DFT results

1. ordered In$_{0.5}$Al$_{0.5}$N (No. 156), C substituting for N (next to 4 Al), with 6.25% carbon: PBEsol0 (remark: doubtful) calculated widest gap in the density of states around E$_{F}$ 1.582 eV, total spin magnetic moment of the cell 1 μB; vs expt.: In0.5Al0.5N (alloy, wurtzite, P63mc): optical gap = 2.56 eV (film, sputtered on sapphire, degenerate n-type 10^20-10^21 cm-3, Burstein-Moss shifted)
2. HfTiN2 (P4/mmm), neutral Hf vacancy, 32-atom cell: PBEsol average outward breathing displacement of the defect's nearest neighbours 0.015 Å, maximum host-atom displacement 0.105 Å
3. ordered Ta$_{0.5}$Nb$_{0.5}$C (No. 166), neutral Ta-site vacancy, periodic cell with 28 atoms: r2SCAN average outward breathing displacement of the defect's nearest neighbours 0.060 Å, maximum host-atom displacement 0.131 Å
4. ordered Zr$_{0.5}$Ti$_{0.5}$N (No. 59), (001) slab, 12.4 Å thick film: WC (remark: doubtful: it includes the strain energy of another functional's geometry) E$_{surf}$ 2.93 J/m²
5. Hf2ZrSeS5, neutral Hf-on-Zr antisite in a sheet, 36-atom cell: PBE electron affinity (EA) 5.31 eV
6. ordered Na$_{0.25}$Li$_{0.75}$NbO$_{3}$ (No. 146): PBEsol enthalpy of mixing ΔH$_{mix}$ from the R3c end members LiNbO$_{3}$ and NaNbO$_{3}$ 14.05 meV/atom
7. Nb (Im-3m), (110) surface, 7.0 Å film: PBE E$_{vac}$ − E$_{F}$ 4.60 eV; vs expt.: work function = 4.63 eV ((110) face)
8. LaZn$_{2}$InAs (No. 129), (100) slab, 9.4 Å thick film: PBE E$_{surf}$ 0.60 J/m²
9. rock-salt TiC (Fm-3m), Hf substituting for Ti, 1 in 16: PET-MAD-S 1.6 (machine-learned potential) substitution energy 0.06 eV
10. Ti2PtNiGe2 (R3m), (11-20) surface, 8.1 Å film: PBEsol (remark: doubtful: the gap is so narrow that the bands may be crossed or inverted) calculated band gap 0.08 eV
11. SnO (No. 57): HSE06@PBE calculated band gap 2.41 eV; vs expt.: SnO (P4/nmm): band gap = 0.7 eV
12. Al$_{2}$GaP$_{2}$As (No. 156), (11$\bar{2}$0) slab, 5.9 Å thick film: r2SCAN ⟨d$_{NN}$⟩ 2.353 Å, slab thickness d between the centres of the outermost atoms 4.483 Å, smallest interatomic separation 2.313 Å
13. MgLaAuAl (F-43m): PET-OMat-S (machine-learned potential) lowest q = 0 optical phonon frequency ν$_{opt}$ (minus sign if imaginary) 70.82 1/cm
14. Cd$_{5}$ZnSeTe$_{5}$ (No. 156), Br substituting for Te (site 4 of 5), 1 out of 15: r2SCAN cell length a 4.543 Å, unit cell dimension c 22.31 Å, mean dopant–neighbour distance over the 4 closest atoms 2.903 Å, volume change per atom 0.519 %
15. TaMoS3Se (P3m1), P substituting for S (site 1 of 3), 1 in 12: r2SCAN+D3(BJ) DOS within ~0.4 eV of E$_{F}$ 0.327 states/eV per atom
16. Ag$_{3}$AsS$_{3}$ (No. 161): PBE+D3 calculated widest gap in the density of states around E$_{F}$ 1.094 eV, calculated energy separation between the highest filled and lowest empty states 1.094 eV; vs expt.: optical gap = 2.01 eV (with the transitions taken as indirect, at an unstated temperature, from a Tauc plot)
17. TiNbGeSi$_{3}$ (No. 21): r2SCAN+D3(BJ)-ATM average volume per atom 14.5 Å^3/atom
18. Ta2Nb2CN3 (P3m1): r2SCAN DOS within ~0.4 eV of E$_{F}$ 0.318 states/eV per atom
19. ordered Cd$_{0.75}$Hg$_{0.25}$Se$_{0.25}$S$_{0.75}$ (No. 6): Stillinger-Weber (force field) average volume per atom 25.6 Å^3/atom
20. La$_{2}$H$_{5}$ (No. 141): WC DOS within ~0.4 eV of E$_{F}$ 0.189 states/eV per atom
21. BaSrO2 (R-3m), (11-20) surface, 5.7 Å film: vdW-DF-cx (remark: doubtful: it includes the strain energy of another functional's geometry) E$_{surf}$ 1.45 J/m²
22. In$_{2}$GaP$_{3}$ (No. 44), (010) slab, 18.2 Å thick film: rSCAN calculated E$_{g}$^dir 1.385 eV
23. TiSi, (010)-oriented slab, approximately 8 Å thick, with Ta on the outermost Ti sites: PBE E$_{vac}$ − E$_{F}$ 3.93 eV
24. InSbSeTe$_{2}$ (No. 160), free-standing 2D crystal, layer count 1: PBE+D3(BJ) (remark: doubtful) ionization potential (IP) 5.32 eV